Simulation summary

Formula & Space group & Case & Functional & Remark & Calculated E$_g$^dir [eV] & expt. \\
\hline
orthorhombic iron disulfide & - & - & HSE06 hybrid DFT & - & 2.746 & - \\
ordered Sn$_{0.5}$Si$_{0.5}$O$_2$ & C2 & - & DFT-LDA & - & 3.099 & - \\
CsBaI3 & Pnma & -0.75% uniaxial strain along [001] & HSE06@PBE & - & 4.710 & - \\
Cd3HgZn2Te6 & P3m1 & at 3 GPa & HSE06@PBE & - & 1.184 & - \\
Cd3In2SnO8 & Cm & +1.6% biaxial strain in the (010) plane, other dimensions held & DFT (PBEsol) & doubtful: the gap is so narrow that the bands may be crossed or inverted & 0.205 & - \\
KYF$_4$ (potassium yttrium tetrafluoride) & R$\bar{3}$m & - & GW (G0W0 from PBE) & - & 10.45 & - \\
HfSiO4 & F-43m & +2% biaxial strain in the (001) plane, other dimensions held & DFT (PBE) & - & 4.681 & - \\
HfZrTi2O8 & C2/m & +1% biaxial strain in the (100) plane & HSE06 hybrid DFT & - & 3.641 & - \\
MgAg$_6$Cl$_8$ & Fm$\bar{3}$m & - & PBEsol+D3 & - & 1.217 & - \\
LuNbO$_4$ (lutetium niobate) & P2/c & - & HSE06@PBE & - & 5.632 & - \\
Na$_2$GeO$_3$ (sodium germanate) & Cmc2$_1$ & -1.5% equibiaxial strain in (001) & HSE06@PBE & - & 5.212 & - \\
Ta$_2$O$_5$ (tantalum pentoxide) & Pbam & - & HSE06@PBE & - & 4.870 & Ta2O5 (Amm2): band gap 4.0 eV (powder, diffuse reflectance) \\
NaAgH2O2 & Pma2 & +2.4% biaxial strain in the (010) plane & HSE06@PBE & - & 2.727 & - \\
Li$_2$AsPS$_6$ & Cm & - & HSE06@PBE & - & 2.835 & - \\
ordered W$_{0.5}$Mo$_{0.5}$S$_2$ & P$\bar{6}$m2 & ε_[0001] = +1.5%, uniaxial & HSE06@PBE & - & 2.048 & unstrained W0.5Mo0.5S2 (alloy, P63/mmc): smallest direct gap 1.86 eV (300 K, A exciton transition energy, exciton binding not added) \\
Mg6SSe5 & Cm & - & vdW-DF-cx+U & - & 2.632 & - \\
ordered GaAs$_{0.75}$P$_{0.25}$ & Pmm2 & - & DFT (PBE) & - & 0.849 & GaAs0.75P0.25 (alloy, F-43m): band gap 1.72 eV (film, photoluminescence) \\
TiSiO4 & F-43m & on the lattice of HfSiO4 & PW91 & - & 3.540 & - \\
WSe$_2$ (tungsten diselenide) & - & free-standing 2D crystal, at the lattice parameters of WS$_2$ & PBE0@PBE & - & 3.431 & - \\
KH$_2$PO$_3$S & Cm & - & DFT (PBE) & - & 4.824 & - \\
h-boron nitride & P6$_3$/mmc & ε_[1$\bar{1}$00] = -3%, uniaxial & rev-vdW-DF2 & - & 3.591 & BN (hexagonal layered, P63/mmc): smallest direct gap 6.36 eV (film, 300 K, photocurrent excitation spectroscopy) \\
rock-salt sodium hydride & - & - & SCAN & - & 5.236 & - \\
GeSiO4 & P21/c & +1% uniaxial strain along [010] & HSE06@PBE & - & 4.932 & - \\
I$_2$O$_5$ (iodine pentoxide) & P2$_1$/c & - & HSE06@PBE & - & 4.102 & - \\
Zr3N2O3 & Cmc21 & +2% biaxial strain in the (100) plane & rSCAN & - & 3.369 & - \\
wurtzite GaAs & P63mc & - & HSE06@PBE & - & 1.119 & GaAs (sphalerite, F-43m): band gap 1.42 eV (298 K) \\
InBN$_2$ & P3m1 & - & DFT (PBEsol) & - & 0.797 & - \\
YSiGeNbS8 & I-4m2 & -1% biaxial strain in the (001) plane & DFT (PBE) & - & 0.760 & - \\
Na$_3$VAs$_2$Cl$_2$ & Fmm2 & 2 GPa & vdW-DF-cx & - & 0.324 & - \\
InAu$_7$O$_4$ & C2/m & - & DFT (PBE) & - & 0.643 & - \\
ordered Hg$_{0.25}$Mg$_{0.75}$S & Cm & - & HSE06@PBE & - & 2.650 & - \\
BiSbTe$_3$ & - & free-standing 2D crystal & HSE06 hybrid DFT & doubtful & 1.475 & - \\